DFT results

We ran PET-OMAD-S (machine-learned potential) on Ba4SSe3 in Cmmm, orthorhombic and found that its K0 is 40 GPa.
When CsK2F3 in P-3m1 is calculated with PET-MAD-S 1.6+D3(BJ) (machine-learned potential), the K0 is 33 GPa.
When PbPt7 in Fm-3m, cubic (at the lattice parameters of Pt7Ge) is calculated with GFN1-xTB (tight binding), the K0 is 248 GPa.
When B2 plutonium monotelluride is calculated with DFT (PBEsol), the K0 is 71 GPa. When PuTe (Fm-3m) is measured, the bulk modulus is 34 GPa (high-pressure X-ray diffraction).